First-principles data

Measurements on Se (P3221) find a highest zone-centre phonon of 233 cm⁻¹ (trigonal, vibrational spectroscopy).
Q: What does PBE+D3(BJ) give for t-selenium (remark: without LO-TO splitting)?
A: The highest Γ-point phonon frequency is 203 cm^-1.

Task: estimate the GFN1-xTB (tight binding) result for Ga2InPAs2 [I-4m2, No. 119] (remark: without LO-TO splitting).
Answer: highest Γ-point phonon frequency 320 cm^-1